Q: What does DFT (PBEsol) give for Bi2YInO6 (space group Pc) (-1.2% biaxial strain in the (001) plane)?
A: The conduction-band effective mass is 1.35 mₑ.

Task: estimate the DFT (PBEsol) result for NiPtCuAl3 (space group Pmm2) (under an applied pressure of 5 GPa).
Answer: cell volume per atom 15.3 Å^3/atom

Task: estimate the HSE06 hybrid DFT result for TaVW2 (space group Fm-3m).
Answer: calculated energy band gap 0.00 eV

Task: estimate the SCAN0 result for ZrSn2S3Se3 (space group Cm).
Answer: calculated direct band gap 2.261 eV

Q: What does HISS give for La2PtNi3 (space group R-3m)?
A: The second-order elastic constant C33 is 162.8 GPa, the second-order elastic constant C44 is 31.11 GPa, the polycrystalline Poisson's ratio ν (Hill average) is 0.372, the polycrystalline longitudinal elastic wave velocity vl is 3.971 km/s, the isotropic aggregate VS is 1.792 km/s and the Debye temperature (elastic) is 232.7 K.

Q: What does DFT (PBEsol) give for LiGaS2 (space group I-42d)?
A: The heat of formation is -1.04 eV per atom.

Q: What does HSE06+D3(BJ) give for VOBr3 (space group Aem2)?
A: The calculated energy band gap is 3.08 eV.

Q: What does vdW-DF-C09 give for Zr3Co2Ga3 (space group P-62m)?
A: The calculated energy band gap is 0.00 eV.

Task: estimate the DFT (PBEsol) result for LuAg2 (space group P6/mmm).
Answer: heat of formation -0.23 eV per atom

Q: What does DFT (PBEsol) give for Ga5N2PSb2 (space group R3m) (under an applied pressure of 2.5 GPa)?
A: The cell volume per atom is 18.8 Å^3/atom.

Task: estimate the r2SCAN meta-GGA result for HfC12 (space group Fm-3m).
Answer: reflectivity R(λ = 589 nm) 63.63 %, n(589 nm) 2.819, extinction coefficient κ (λ = 589 nm) 4.052, n(193 nm) 1.383 and extinction coefficient κ (λ = 193 nm) 1.980

Task: estimate the DFT (PBEsol) result for AgZn2AlTe4 (space group I-42m).
Answer: direction-averaged hole mass mh (harmonic mean) 0.215 mₑ

Q: What does HSE06 hybrid DFT give for double perovskite Ca3WO6 (+1.5% (100) biaxial strain)?
A: The maximum distance from W to its first-shell neighbors is 1.936 Å and the relative change in the (100) interplanar spacing is -1.052 %.

Q: What does r2SCAN meta-GGA give for V3W3RhGa (space group R3)?
A: The electronic DOS in a window of about ±0.2 eV centered on the Fermi energy is 1.232 states/eV per atom.

Task: estimate the HSE06 hybrid DFT result for BeZnSi2As4 (space group I-4).
Answer: cell volume per atom 20.2 Å^3/atom

Q: What does mTASK give for CFN (space group Imm2)?
A: The conduction-band effective mass is 0.95 mₑ.

Task: estimate the MS2 result for SrPtGa2Si (space group I4mm) (under an applied pressure of 10 GPa).
Answer: calculated energy band gap 0.00 eV

Task: estimate the r2SCAN meta-GGA result for CaGa2S4 (space group I422).
Answer: ρ_calc 3.296 g/cm³, avg. NN distance rNN 2.397 Å, a-axis length 7.216 Å, lattice parameter c 5.955 Å and Ga-site bond length averaged over the 4 nearest neighbours 2.286 Å

Q: What does PET-MAD-S 1.6 (machine-learned potential) give for Ti2Pt3 (space group Immm)?
A: The bulk modulus is 184 GPa.

Q: What does rVV10 give for C3H6N8O (space group P21/c) (under an applied pressure of 4 GPa) (remark: without LO-TO splitting)?
A: The top zone-centre optical mode is 3340 cm^-1.

Task: estimate the EAM (force field) result for Ni6Cu5Al (space group Immm) (+2% uniaxial strain along [010], other dimensions held).
Answer: E_strained − E_unstrained 2.030 meV/atom and uniaxial tensile stress (negative in compression) 2.623 GPa

In experiments on unstrained Ca2B2SiO7 (P-421m), the volume is 10.19 Å³/atom (diffraction).
Task: estimate the r2SCAN meta-GGA result for Ca2B2SiO7 (space group P-421m) (+2% uniaxial strain along [100]).
Answer: cell volume per atom 10.3 Å^3/atom

Task: estimate the r2SCAN meta-GGA result for MnCo2Pd8 (space group C2/m).
Answer: electronic DOS in a window of about ±0.4 eV centered on the Fermi energy 0.721 states/eV per atom, spin polarization near the Fermi level -44.38 % and maximum local spin moment 4.106 μ_B

Task: estimate the optB86b-vdW result for Ti2V2C3 (space group R3m) (under an applied pressure of 6 GPa).
Answer: electronic DOS in a window of about ±0.2 eV centered on the Fermi energy 0.485 states/eV per atom